Calculations on SrNi2As2 (I4/mmm) with GGA-PBEsol yield a computed band gap Eg of 0.0 eV. When SrNi2As2 (I4/mmm) is measured, the band gap is 0 eV (a metal, no gap).

With r²SCAN, we obtain for a 2D slab of Al₂In₄Te₃Se₃ a computed band gap Eg of 2.0 eV.

Calculations on tetragonal ordered Zr₀.₅Hf₀.₅O₂ (No. 88) with GGA-PBEsol yield a computed band gap Eg of 4.2 eV.

With HSE, we obtain for rhombohedral CuAg₃SO (No. 160) a computed band gap Eg of 1.8 eV.

With r²SCANh, we obtain for cubic cesium rubidium tin iodide CsRbSnI₆ (No. 216) a computed band gap Eg of 0.7 eV.

Calculations on the (111) face of cubic Cu₂O (cuprous oxide) (No. 224) (4.9 Å film) with GGA-PBE yield a computed band gap Eg of 0.8 eV. As measured, bulk Cu2O (Pn-3m) has a band gap of 2.0 eV (bulk).

With GGA-PBE, we obtain for the (110) face of cubic intermetallic Ti₂MoAl (No. 225) (8.9 Å film) a computed band gap Eg of 0.0 eV.

Calculations on the (112̄0) face of rhombohedral FeMnSSe (No. 160) (3.5 Å film) with r²SCAN yield a computed band gap Eg of 0.0 eV.